At the vdW-DF-cx level, Ca3MgGe6 in Pm shows a N(E) within ~0.2 eV of E_F of 0.176 states/eV per atom.

According to PBEsol+SOC, Pd2NiSn in P4/mmm has a N(E) within ~0.2 eV of E_F of 0.480 states/eV per atom.

According to DFT (r2SCAN), tetragonal BiN2U2 in I4/mmm (biaxially strained by +0.8% in the (001) plane) has a N(E) within ~0.2 eV of E_F of 1.014 states/eV per atom, a spin polarisation near the Fermi level of 82.48 %, a maximum spin magnetic moment on a single atom of 1.392 μ_B, a ΔE vs. the undeformed cell of 1.649 meV/atom and a half-trace of the in-plane stress tensor (compression negative) of 1.743 GPa.

At the DFT (PBEsol) level, Y3CuSe6 in P-1 (+3% uniaxial strain along [001]) shows a N(E) within ~0.2 eV of E_F of 0.266 states/eV per atom, a ΔE vs. the undeformed cell of 3.505 meV/atom and a longitudinal stress in uniaxial tension (+) or compression (−) of 1.274 GPa.

According to DFT (PBEsol), trigonal BaSi2 in P-3m1 (+1.6% uniaxial strain along [11-20], other dimensions held) has a N(E) within ~0.2 eV of E_F of 0.383 states/eV per atom, a mean Fermi speed of 5.910 10⁵ m/s, a ΔE vs. the undeformed cell of 2.303 meV/atom and a longitudinal stress in uniaxial tension (+) or compression (−) of 1.681 GPa.

At the HSE06+D3(BJ) level, hexagonal ZrTe2 (zirconium ditelluride) in P63mc (uniaxial strain ∥ [11-20]: +1.2%) shows a N(E) within ~0.2 eV of E_F of 0.150 states/eV per atom.

At the SOGGA level, tetragonal Cu4O5Sn in I4/m shows a N(E) within ~0.2 eV of E_F of 0.513 states/eV per atom.

At the DFT-LDA level, orthorhombic B2TiW in Amm2 shows a N(E) within ~0.2 eV of E_F of 0.215 states/eV per atom.

At the DFT-LDA level, CaMg2La in Fm-3m shows a N(E) within ~0.2 eV of E_F of 1.003 states/eV per atom and a mean Fermi speed of 3.272 10⁵ m/s.

At the LAK level, rhombohedral Lu2STe in R-3m shows a N(E) within ~0.2 eV of E_F of 0.304 states/eV per atom and a mean Fermi speed of 3.853 10⁵ m/s.

According to DFT (r2SCAN), NbO2 in I41/amd has a N(E) within ~0.2 eV of E_F of 0.240 states/eV per atom, a polycrystalline shear modulus in the Voigt-Reuss-Hill approximation of 101.1 GPa, a modulus of elasticity (Hill average) of 259.7 GPa, a relative energy E_rel (reference: I41/a structure) of 67.72 meV/atom, a polycrystalline Poisson's ratio ν (Hill average) of 0.285 and a longitudinal wave speed c_L in a polycrystal of 7.580 km/s. Measurements on NbO2 (tetragonal, I41/a) find a shear modulus of 97.7 GPa (298 K, Hill average from single-crystal constants, ultrasonic pulse), a Poisson's ratio of 0.319 (296 K, Hill average from single-crystal constants, ultrasonic pulse) and a longitudinal speed of sound of 7.832 km/s (296 K, Hill average from single-crystal constants, ultrasonic pulse).

At the hybrid DFT (HSE06) level, CsCl-type MnNi (uniaxial strain ∥ [001]: -2%) shows a N(E) within ~0.2 eV of E_F of 0.132 states/eV per atom, a spin polarisation near the Fermi level of 100 %, a maximum spin magnetic moment on a single atom of 4.067 μ_B and a longitudinal stress in uniaxial tension (+) or compression (−) of -3.027 GPa.

At the DFT-LDA level, tetragonal CuGe4Se3Te2 in I4mm (at a pressure of 2 GPa) shows a N(E) within ~0.2 eV of E_F of 0.408 states/eV per atom.

According to hybrid DFT (HSE06), hexagonal Ga2Pt4ScTa in P-6m2 (at a pressure of 6 GPa) has a N(E) within ~0.2 eV of E_F of 0.337 states/eV per atom.

According to DFT (r2SCAN), Sc2CoGaGe in C2/m (-4.5% uniaxial strain along [100], other dimensions held) has a N(E) within ~0.2 eV of E_F of 0.568 states/eV per atom and a longitudinal stress in uniaxial tension (+) or compression (−) of -9.797 GPa.

At the DFT (r2SCAN) level, orthorhombic NbW in Cmme shows a N(E) within ~0.2 eV of E_F of 0.663 states/eV per atom and a mean Fermi speed of 6.052 10⁵ m/s.

At the DFT (PBEsol) level, tetragonal Al2WZr2 in P4/mbm shows a N(E) within ~0.2 eV of E_F of 0.636 states/eV per atom.

At the DFT (r2SCAN) level, MnCo7 in Fm-3m (-1% biaxial strain in the (110) plane) shows a N(E) within ~0.2 eV of E_F of 0.578 states/eV per atom, a spin polarisation near the Fermi level of -51.28 % and a maximum spin magnetic moment on a single atom of 3.184 μ_B.

According to MS0, trigonal Al5Ni in P-3m1 has a N(E) within ~0.2 eV of E_F of 0.377 states/eV per atom.

According to DFT (PBEsol), TiAl3-type Pd3Ta (biaxially strained by +1% in the (110) plane) has a N(E) within ~0.2 eV of E_F of 0.359 states/eV per atom, a mean Fermi speed of 5.250 10⁵ m/s, a ΔE vs. the undeformed cell of 3.883 meV/atom and a half-trace of the in-plane stress tensor (compression negative) of 4.293 GPa.

According to r2SCAN-L, NbPd2 in Immm (at 12 GPa) has a N(E) within ~0.2 eV of E_F of 0.585 states/eV per atom and a mean Fermi speed of 5.780 10⁵ m/s.

According to DFT-LDA, rhombohedral CuGaSeTe in R3m has a N(E) within ~0.2 eV of E_F of 0.272 states/eV per atom.

At the DFT (r2SCAN) level, trigonal As2Co2Zr in P-3m1 (same cell size and shape as ZrCo2P2) (remark: doubtful: the average over energy may be far from the value at the Fermi level itself, and can even change the other way) shows a N(E) within ~0.2 eV of E_F of 0.782 states/eV per atom.

At the OFR2 level, rhombohedral Cu3Se2 in R32 (biaxially strained by +3.6% in the (0001) plane) shows a N(E) within ~0.2 eV of E_F of 0.693 states/eV per atom.

According to DFT (PBEsol), Rh (rhodium) has a N(E) within ~0.2 eV of E_F of 1.283 states/eV per atom, a mean Fermi speed of 6.225 10⁵ m/s, a polycrystalline shear modulus in the Voigt-Reuss-Hill approximation of 174.6 GPa, a modulus of elasticity (Hill average) of 438.0 GPa, an elastic stiffness c11 of 471.3 GPa and an elastic stiffness c12 of 210.3 GPa. In the lab, it shows a shear modulus of 150 GPa (fcc, 293 K), a Young's modulus of 373 GPa (mechanical resonance at room temperature), a C11 of 412.6 GPa (single crystal, 300 K) and a C12 of 194 GPa (fcc, 300 K).

According to DFT (PBEsol), ZnAuAlTe4 in I-4 has a N(E) within ~0.2 eV of E_F of 0.726 states/eV per atom.

According to hybrid DFT (HSE06), monoclinic As2NNi2Sr2 in C2/m has a N(E) within ~0.2 eV of E_F of 0.414 states/eV per atom.

At the hybrid DFT (HSE06) level, tetragonal BNi2Rh4Ti2 in I4/mmm (uniaxial strain ∥ [110]: +2%) shows a N(E) within ~0.2 eV of E_F of 0.471 states/eV per atom, a ΔE vs. the undeformed cell of 2.967 meV/atom and a longitudinal stress in uniaxial tension (+) or compression (−) of 4.064 GPa.

According to hybrid DFT (HSE06), PdPtSi2 in P4mm (-1% uniaxial strain along [100]) has a N(E) within ~0.2 eV of E_F of 0.133 states/eV per atom, a ΔE vs. the undeformed cell of 0.173 meV/atom and a longitudinal stress in uniaxial tension (+) or compression (−) of -0.459 GPa.

According to DFT-LDA, TiNi4 in R-3m has a N(E) within ~0.2 eV of E_F of 1.544 states/eV per atom, a spin polarisation near the Fermi level of -49.72 % and a maximum spin magnetic moment on a single atom of 0.535 μ_B.

According to v2-sregTM, hexagonal Co5Cu2Ru in P-6m2 (+3.38% shear, axes [11-20] and [0001]) has a N(E) within ~0.2 eV of E_F of 0.910 states/eV per atom, a spin polarisation near the Fermi level of -47.18 % and a maximum spin magnetic moment on a single atom of 1.708 μ_B.

At the r2SCAN+rVV10 level, Ti4AgAl5 in P4/mmm shows a N(E) within ~0.2 eV of E_F of 0.650 states/eV per atom.